With mBEEF, we obtain for triclinic CsH5P2O8 [P-1] ((100) in-plane biaxial strain of +3%) a calculated minimum direct energy gap of 6.448 eV.
With TPSSh, we obtain for MgHgTe2 [Pmn21] (+1.5% uniaxial strain along [010]) a calculated minimum direct energy gap of 1.267 eV.
Calculations on triclinic C22H18Cl2N2Pd [P-1] with MN15 yield a calculated minimum direct energy gap of 5.723 eV.
Calculations on orthorhombic LiTaS3 [Pnma] ((010) in-plane biaxial strain of +1%) with GW (G₀W₀@r2SCAN) yield a calculated minimum direct energy gap of 1.601 eV.
With rev-vdW-DF2, we obtain for hexagonal HgP2 [P6_3/mmc] a calculated minimum direct energy gap of 0.551 eV.
Calculations on rhombohedral PbSnO3 [R-3] with GW (G₀W₀@r2SCAN) yield a calculated minimum direct energy gap of 4.581 eV. Measurements on PbSnO3 (Fd-3m) find a band gap of 2.8 eV (powder, UV-vis diffuse reflectance).
With HSE, we obtain for tetragonal CaTiO3 (+1.5% uniaxial deformation along [110]) a calculated minimum direct energy gap of 3.806 eV, an E_strained − E_unstrained of 2.254 meV per atom and an axial stress under uniaxial loading (tensile positive) of 4.219 GPa. Experimentally, unstrained CaTiO3 (orthorhombic perovskite, Pnma) has a smallest direct gap of 3.5 eV (Gamma-Gamma, approximate).
With HSE, we obtain for cubic NaBaSrO6At [F-43m] a calculated minimum direct energy gap of 2.939 eV.
Calculations on Ga2TeS [R3m] (-3% uniaxial strain along [1-100], other dimensions held) with sX-LDA yield a calculated minimum direct energy gap of 0.894 eV.
Calculations on monoclinic In3PAsSb [Pm] (-2.4% uniaxial deformation along [100]) with B1WC yield a calculated minimum direct energy gap of 0.325 eV and a median of the energy distribution of optical transitions of 3.954 eV.
With HSE, we obtain for rhombohedral KBiCl6 [R-3m] a calculated minimum direct energy gap of 1.908 eV.
With HSE06+D3, we obtain for triclinic C13H6S12 [P-1] (at a pressure of 0.5 GPa) a calculated minimum direct energy gap of 2.025 eV and a hole effective mass (harmonic mean over directions) of 1.152 mₑ.